{"formula": "Sr2TaN3", "sg": "C2/c", "xc": "GGA-PBEsol", "volume per atom [Å³/atom]": 17.4, "experimental value": "volume 17.68 Å³/atom (diffraction)"}
{"formula": "HgTl4S2", "sg": "P-1", "xc": "PET-MAD-S 1.6+D3(BJ) (machine-learned potential)", "volume per atom [Å³/atom]": 32.2}
{"formula": "Rh3Ti2Y", "sg": "P4/mmm, no. 123", "xc": "r²SCAN", "volume per atom [Å³/atom]": 16.5}
{"formula": "CoAuO2", "sg": "P63/mmc, no. 194", "xc": "r²SCAN", "volume per atom [Å³/atom]": 10.9}
{"formula": "CuAl2-type In2Cu", "sg": "I4/mcm, no. 140", "xc": "GAM", "volume per atom [Å³/atom]": 20.8}
{"formula": "VFe2Sn2Pb", "sg": "Cmmm", "xc": "GGA-PBEsol", "volume per atom [Å³/atom]": 18.4}
{"formula": "NiPtCo4", "sg": "P6/mmm, no. 191", "xc": "GGA-PBEsol", "volume per atom [Å³/atom]": 11.4}
{"formula": "Ag2TeI6", "sg": "P-31m, no. 162", "xc": "rVV10", "volume per atom [Å³/atom]": 36.4}
{"formula": "ZrHf3Mg3", "sg": "P63/m, no. 176", "xc": "PET-MAD-S 1.6 (machine-learned potential)", "volume per atom [Å³/atom]": 22.1}
{"formula": "Hg2As3Br", "sg": "C2/c, no. 15", "xc": "r²SCAN", "volume per atom [Å³/atom]": 26.1}
{"formula": "Ca2RbKAs2", "sg": "P4mm, no. 99", "xc": "HSE", "volume per atom [Å³/atom]": 34.5}
{"formula": "Y5Rh2O12", "sg": "C2/m", "xc": "GGA-PBEsol", "volume per atom [Å³/atom]": 12.9}
{"formula": "ordered SnTe0.25S1.75", "sg": "P3m1, no. 156", "xc": "rVV10", "volume per atom [Å³/atom]": 25.0}
{"formula": "Hf4Te3SH4Br4", "sg": "R3m", "xc": "HSE06+D3", "volume per atom [Å³/atom]": 20.2}
{"formula": "Sn4Fe4Ru3OsZr4", "sg": "P-43m, no. 215", "xc": "PET-OMat-S (machine-learned potential)", "volume per atom [Å³/atom]": 16.2}
{"formula": "Pd6Ti2HfZr3", "sg": "Cmmm, no. 65", "xc": "GGA-PBEsol", "volume per atom [Å³/atom]": 17.1}